Simulation summary

Task: estimate the r2SCAN result for V2NiS4 in C2/m, no. 12.
Answer: ρ 4.26 g cm⁻³, energy above the convex hull of competing phases 10 meV per atom, cohesive energy 4.71 eV atom⁻¹ and DOS at the Fermi level 0.22 per eV per atom

Task: estimate the PBEsol result for MoThB4 in Cmmm, no. 65.
Answer: volume 11.1 Å³ per atom
Experimentally, it has a volume of 11.35 Å³/atom (diffraction).

Task: estimate the r2SCAN result for AgYbO2 in R-3m.
Answer: ρ 8.23 g cm⁻³, energy above the convex hull of competing phases -15 meV per atom and cohesive energy 4.88 eV atom⁻¹

Task: estimate the r2SCAN result for LiFeSe2 in Pc.
Answer: magnetic moment 0.00 Bohr magnetons per atom

Q: What does PBE give for Zn2Sm in Imma, no. 74?
A: The B_0 is 59 GPa.

Task: estimate the r2SCAN+U+rVV10 fit to orders, Monte Carlo result for VF4 in Cmce.
Answer: Néel temperature from energy mapping 19 K

Q: What does r2SCAN+U give for FeNiAgF6 in P4_2/mmc, no. 131?
A: The theoretical smallest valence-to-conduction band separation at the same k-point is 2.70 eV.

Q: What does r2SCAN+U+rVV10 give for Co2PO4F in C2/c, no. 15?
A: The ρ is 4.52 g cm⁻³ and the energy above the convex hull of competing phases is 57 meV per atom.

Task: estimate the r2SCAN result for CoNi3O4 in R-3m, no. 166.
Answer: elastic shear modulus 92 GPa and elastic modulus 241 GPa

Task: estimate the optB86b-vdW result for Li(NH3)Br in P21.
Answer: enthalpy of formation -0.79 eV atom⁻¹

Q: What does r2SCAN+rVV10 give for BaPb2(PF6)F5 in Cmmm?
A: The ρ is 6.16 g cm⁻³, the energy above the convex hull of competing phases is -2 meV per atom and the cohesive energy is 4.52 eV atom⁻¹.

Q: What does r2SCAN+U give for Ni8Sr8O23 in Pm, no. 6?
A: The magnetic moment is 0.00 Bohr magnetons per atom.